Simulation summary

NaCuGe2Te3 [P63mc]; HSEsol; computed least direct gap: 1.27 eV; computed band gap with spin-orbit coupling: 0.95 eV; density: 5.76 g/cm³; energy above competing phases: 65 meV/atom
CuZnGe3P5 [P1]; HSE; computed least direct gap: 1.77 eV
PdSiSe [Pca21]; HSE; computed least direct gap: 0.93 eV
sodium tin sulfide Na2Sn2S3 [I213]; HSE; computed least direct gap: 1.62 eV
rubidium rhodium telluride RbRhTe2 [P-3m1]; HSE; computed least direct gap: 1.60 eV; computed band gap with spin-orbit coupling: 0.61 eV
strontium iridium oxide SrIrO3 [Cmcm]; HSE; computed least direct gap: 0.76 eV
RbCu2I2Br [Imm2]; HSE; computed least direct gap: 3.12 eV
β-NbON; HSE; computed least direct gap: 2.87 eV [experiment: NbON (P21/c): band gap 2.1 eV (film)]
ordered Hg0.75Cd1.25AsBr [P2/m]; HSE; computed least direct gap: 1.74 eV
copper palladium oxide CuPdO2 [Pmmm]; HSE; computed least direct gap: 1.28 eV; density: 7.18 g/cm³; energy above competing phases: 59 meV/atom
Ba6Sn2NBr [P21/c]; HSE; computed least direct gap: 0.97 eV
LiTaO2 [P63/mmc]; HSE; computed least direct gap: 2.72 eV; computed band gap with spin-orbit coupling: 2.48 eV; density: 9.66 g/cm³; energy above competing phases: -30 meV/atom
GeSi2Se6 [C2/c]; HSEsol; computed least direct gap: 2.07 eV; computed band gap with spin-orbit coupling: 2.07 eV; density: 4.33 g/cm³; energy above competing phases: 70 meV/atom
beta-SeO2 [Pmc21]; HSE06+D3; computed least direct gap: 5.64 eV; density: 4.37 g/cm³; energy above competing phases: 7 meV/atom [experiment: SeO2 (downeyite, P42/mbc): density 4.161 g/cm³ (X-ray)]
MgAlSiBAs4 [I-4]; HSE; computed least direct gap: 1.45 eV
cobalt sulfide CoS [P63mc]; HSE; computed least direct gap: 2.53 eV
zinc chromium nitride Zn3CrN4 [Pmn21]; r²SCAN; computed least direct gap: 1.71 eV
zinc-blende BeS [F-43m]; HSE; computed least direct gap: 6.78 eV
tungsten oxide WO3 [P6]; HSE; computed least direct gap: 3.83 eV [experiment: WO3 (P21/c): smallest direct gap 3.5 eV (direct optical gap, photoelectrochemical)]
lanthanum molybdenum oxide LaMoO3 [Pnma]; HSE; computed least direct gap: 2.59 eV; density: 7.16 g/cm³; energy above competing phases: 46 meV/atom
intermetallic CaSnBi2 [I-42d]; r²SCAN; computed least direct gap: 0.23 eV
AuAsTe [C2/c]; HSE; computed least direct gap: 0.86 eV
cadmium tantalum nitride Cd2TaN3 [Cmc21]; HSE; computed least direct gap: 2.95 eV
Ge4Si5O18 [C2]; HSE; computed least direct gap: 5.96 eV
ordered Sc0.25Ga0.75N [Cm]; r²SCAN; computed least direct gap: 2.63 eV
potassium yttrium zirconium telluride KYZr2Te6 [P-31m]; HSE; computed least direct gap: 1.40 eV; computed band gap with spin-orbit coupling: 0.47 eV
LiOCN [R3m]; r²SCAN; computed least direct gap: 5.51 eV
sodium molybdenum oxide NaMo2O4 [P-1]; HSE; computed least direct gap: 0.92 eV; density: 5.42 g/cm³; energy above competing phases: -47 meV/atom
Mn2AsF [I212121]; HSE; computed least direct gap: 0.55 eV
SOF2 [Pmn21]; HSE06+D3; computed least direct gap: 7.31 eV; density: 2.07 g/cm³; energy above competing phases: -25 meV/atom
copper chromium sulfide CuCrS2 [R-3m]; HSE; computed least direct gap: 2.73 eV [experiment: CuCrS2 (R3m): smallest direct gap 1.21 eV (nanostructure, UV-vis-NIR absorption)]
KSiH3 [Pnma]; HSEsol; computed least direct gap: 2.71 eV; density: 1.53 g/cm³; energy above competing phases: 47 meV/atom